Computed values

According to PET-MAD-S 1.6 (machine-learned potential), Li4OBr2 (I4/mmm, tetragonal) (+0.75% uniaxial strain along [110]) has an average volume per atom of 15.1 Å³ per atom. In the lab, Sn (diamond cubic (alpha-Sn), Fd-3m) shows a highest zone-centre phonon of 198 cm⁻¹ (film, 300 K, Raman spectroscopy). According to r²SCAN, α-Sn (Fd-3m) (+1.5% biaxial strain in the (001) plane) (remark: without LO-TO splitting) has a top zone-centre optical mode of 185 cm-1. According to r2SCAN+D3(BJ), GeSiC2 (P-4m2, tetragonal) (+2.4% biaxial strain in the (001) plane) has an average volume per atom of 11.3 Å³ per atom. According to GGA-PBEsol, Na2TlPS4 (I-42m, tetragonal) has an average volume per atom of 24.2 Å³ per atom.